Simulation summary

Crystal, Symmetry, Method, Rigidity modulus [GPa], Young's modulus E [GPa], expt.
YIrAl, Pnma, DFT-PBEsol, 41, 111, -
La3Ge, P4_2/n, DFT-PBEsol, 18, 48, -
SiO2, C2/m, DFT (r2SCAN), 19, 50, "SiO2 (P3221): Young's modulus = 95.6 GPa (single crystal, Hill average of measured single-crystal constants); SiO2 (amorphous, fused silica): shear modulus = 31.4 GPa"
ordered SiTe0.5S0.5, P2_1/m, r²SCAN+rVV10, 21, 51, -